With DFT-r2SCAN, we obtain for gallium aluminum antimonide (GaAlSb$_2$) (space group P$\bar{4}$m2) a unit cell dimension a of 4.360 Å, a c of 6.148 Å, a density ρ of 4.834 g/cc, a mean distance to the closest neighbouring atom of 2.665 Å, a shortest bond length from Ga to its first coordination sphere of 2.663 Å and a maximum distance from Ga to its first-shell neighbors of 2.663 Å.

Experiment gives unstrained BN (c-BN, F-43m) a = 3.616 Å (298 K, X-ray structural analysis). Experiment gives unstrained BN (cubic, F-43m) a density of 3.5 g/cm³ (298 K). With DFT-PBEsol, we obtain for BN (space group F$\bar{4}$3m) (-1% biaxial strain parallel to (111)) a unit cell dimension a of 3.585 Å, a density ρ of 3.578 g/cc, a mean distance to the closest neighbouring atom of 1.549 Å, a shortest bond length from B to its first coordination sphere of 1.549 Å, a maximum distance from B to its first-shell neighbors of 1.563 Å and a (111) out-of-plane strain of 0.160 %.

In experiments on HgTe (sphalerite, F-43m) at ambient pressure, a = 6.44 Å. In experiments on HgTe (zincblende, F-43m) at ambient pressure, the density is 8.12 g/cm³ (calculated from unit cell). Calculations on zinc-blende HgTe (at a pressure of 2 GPa) with DFT-r2SCAN yield a unit cell dimension a of 6.481 Å, a density ρ of 8.008 g/cc, a mean distance to the closest neighbouring atom of 2.806 Å, a shortest bond length from Te to its first coordination sphere of 2.806 Å, a maximum distance from Te to its first-shell neighbors of 2.806 Å and a change in cell volume of -4.359 %.

With DFT-PBEsol, we obtain for BeZn2S2Se (space group P3m1) (-1.5% biaxial strain in the (0001) plane) a unit cell dimension a of 3.680 Å, a c of 9.291 Å, a density ρ of 4.309 g/cc, a mean distance to the closest neighbouring atom of 2.221 Å, a shortest bond length from Zn to its first coordination sphere of 2.288 Å and a maximum distance from Zn to its first-shell neighbors of 2.413 Å.

In the lab, TiH2 (I4/mmm) shows a = 4.44 Å (ε, face-centred tetragonal, face-centred tetragonal cell, cathodically formed hydride layer) and a density of 3.9 g/cm³ (tetragonal). Calculations on ε-TiH$_2$ (space group I4/mmm) with DFT-PBEsol yield a unit cell dimension a of 3.177 Å, a c of 4.136 Å, a density ρ of 3.968 g/cc and a mean distance to the closest neighbouring atom of 1.895 Å.

When unstrained Ti2Pd (C11b, I4/mmm) is measured, a = 3.09, c = 10.04 Å. With DFT-PBEsol, we obtain for MoSi2-type Ti2Pd (space group I4/mmm) (-1.5% biaxial strain in the (001) plane) a unit cell dimension a of 3.041 Å, a c of 10.01 Å, a density ρ of 7.255 g/cc, a mean distance to the closest neighbouring atom of 2.706 Å, a shortest bond length from Pd to its first coordination sphere of 2.706 Å and a maximum distance from Pd to its first-shell neighbors of 2.706 Å.

As measured, BaFBr (P4/nmm) has a = 4.503, c = 7.435 Å (PbFCl type) and a density of 4.96 g/cm³ (291 K). With DFT-PBEsol, we obtain for matlockite-type BaFBr (space group P4/nmm) a unit cell dimension a of 4.455 Å, a c of 7.381 Å, a density ρ of 5.355 g/cc and a mean distance to the closest neighbouring atom of 2.882 Å.

When NaH (Fm-3m) is measured, a = 4.879 Å (fcc) and the density is 1.36 g/cm³ (298 K). Calculations on sodium hydride (NaH) (space group Fm$\bar{3}$m) with DFT-PBEsol yield a unit cell dimension a of 4.792 Å, a density ρ of 1.449 g/cc, a mean distance to the closest neighbouring atom of 2.396 Å, a shortest bond length from Na to its first coordination sphere of 2.396 Å and a maximum distance from Na to its first-shell neighbors of 2.396 Å.

As measured, CuSc (Pm-3m) has a = 3.256 Å (diffraction). With DFT-PBEsol, we obtain for CsCl-type CuSc a unit cell dimension a of 3.209 Å, a density ρ of 5.455 g/cc and a mean distance to the closest neighbouring atom of 2.779 Å.

In the lab, Y (P63/mmc) at ambient pressure shows a density of 4.48 g/cm³. In the lab, Y (hcp, P63/mmc) at ambient pressure shows a = 3.65, c = 5.741 Å (298 K). With DFT-PBEsol, we obtain for hcp Y (at a pressure of 4.5 GPa) a unit cell dimension a of 3.475 Å, a c of 5.452 Å, a density ρ of 5.179 g/cc, a mean distance to the closest neighbouring atom of 3.385 Å, a shortest bond length from Y to its first coordination sphere of 3.385 Å and a maximum distance from Y to its first-shell neighbors of 3.475 Å.

As measured, CaZn2Sb2 (P-3m1) has a = 4.441 Å. With DFT-r2SCAN, we obtain for calcium zinc antimonide (CaZn$_2$Sb$_2$) (space group P$\bar{3}$m1) a unit cell dimension a of 4.441 Å, a c of 7.462 Å, a density ρ of 5.398 g/cc, a mean distance to the closest neighbouring atom of 2.794 Å, a shortest bond length from Zn to its first coordination sphere of 2.690 Å and a maximum distance from Zn to its first-shell neighbors of 2.785 Å.

Measurements on CdTe (F-43m) find a = 6.481 Å (zincblende, 300 K) and a density of 5.85 g/cm³ (cubic). With DFT-PBEsol, we obtain for zinc-blende CdTe (space group F-43m) a unit cell dimension a of 6.492 Å, a density ρ of 5.825 g/cc, a mean distance to the closest neighbouring atom of 2.811 Å, a shortest bond length from Cd to its first coordination sphere of 2.811 Å and a maximum distance from Cd to its first-shell neighbors of 2.811 Å.